First-principles data

We ran PBE+D3(BJ) on an atomically thin sheet of Sb2Te3 (two layers, parallel, Te over Te) and found that its electron affinity is 4.1 eV. When YAlN2 in P3m1, #156 is calculated with PBEsol, the density is 4.237 g/cm³, the mean distance to the nearest neighbour is 1.977 Å, the lattice constant a is 3.463 Å, the lattice constant c is 5.431 Å and the mean distance from Al to its 4 nearest neighbours is 2.006 Å. When AlAg in P4/mmm, #123 (1 + 1 superlattice) is calculated with PBE, the resistivity times mean free path, ρλ (along c) is 8.590 10⁻¹⁶ Ω m². When PdCl2 in C2/c, #15 is calculated with rev-vdW-DF2, the volume is 23 Å³/atom. Measurements on PdCl2 (Pnnm) find a volume of 23.33 Å³/atom (diffraction). We ran HSE06@PBE on an atomically thin sheet of InSe and found that its ionization energy is 6.4 eV. When MgZnSn2O6 in Pm, #6 (1 + 1 superlattice) is calculated with PBEsol, the density is 5.950 g/cm³, the mean distance to the nearest neighbour is 2.033 Å, the lattice constant a is 5.905 Å, the lattice constant b is 3.419 Å, the lattice constant c is 6.170 Å and the β of the conventional cell is 108.6 °. We ran rigid-ion Morse (force field) on TiGeO4 in I-4m2, #119 (1 + 1 superlattice) and found that its volume is 11 Å³/atom. When WS2 in P63/mmc, #194 is calculated with GFN1-xTB (tight binding) (remark: doubtful), the mean electron mass is 0.86 m_e.